r²SCAN+D3(BJ) run on CuBiSCl2 in Cmcm, (100) surface, 4.0 Å film finished: calculated Eg^dir = 1.849 eV [measured: bulk CuBiSCl2 (Cmcm): band gap = 1.44 eV (polycrystal, optical transmission)]
HSE06 run on In3P2As in Imm2, (010) surface, 6.4 Å film finished: calculated Eg^dir = 1.579 eV
HSE06 run on scandium indium nitride ScInN2 in C2/m, no. 12, (010) face, 8.1 Å thin film finished: calculated Eg^dir = 0.628 eV
PBE run on tungsten molybdenum sulfide WMo2S6 in Cm, no. 8, sheet, 2 ML finished: calculated Eg^dir = 1.578 eV
GLLB-SC run on GaBP2 in P3m1, (11-20) surface, 5.3 Å film finished: calculated Eg^dir = 0.885 eV
PBE run on TiSiO4 in C2/m, no. 12, (100) face, 4.4 Å thin film finished: calculated Eg^dir = 1.684 eV
PW91 run on calcium chloride CaCl2 in Fm-3m, no. 225, (111) face, 15.3 Å thin film finished: calculated Eg^dir = 5.031 eV [measured: bulk CaCl2 (Pnnm): band gap = 10.5 eV (single crystal, XPS and quantum yield)]
HSE06 run on PdSeS in P2_1/c, no. 14, (010) face, 8.5 Å thin film finished: calculated Eg^dir = 0.946 eV [measured: bulk PdSeS (alloy, Pbca): band gap = 0.65 eV]
PBEsol run on scandium indium gallium oxide ScInGa2O6 in P-3m1, no. 164 finished: calculated Eg^dir = 2.303 eV
LDA run on W2S3Se in P2/m, no. 10, sheet, 2 ML finished: calculated Eg^dir = 1.619 eV
HSE06@PBE run on MoSTe in R3m, no. 160, sheet, 2 ML finished: calculated Eg^dir = 1.087 eV
PBEsol run on In5PAs4 in R3m, no. 160, (11-20) face, 4.3 Å thin film finished: calculated Eg^dir = 1.618 eV
HSEsol run on SiGe in Pnma, no. 62, (001) face, H-capped slab of thickness 3.4 Å finished: calculated Eg^dir = 2.119 eV
r2SCAN run on lead tin selenide PbSnSe2 in R-3m, no. 166, (11-20) face, 8.7 Å thin film finished: calculated Eg^dir = 1.186 eV
HSE06@PBE run on beryllium cadmium zinc selenide BeCdZnSe3 in P3m1, no. 156, (11-20) face, 5.9 Å thin film finished: calculated Eg^dir = 2.907 eV
HSE06@PBE run on AlB2P2As in P3m1, (11-20) surface, 8.7 Å film finished: calculated Eg^dir = 1.554 eV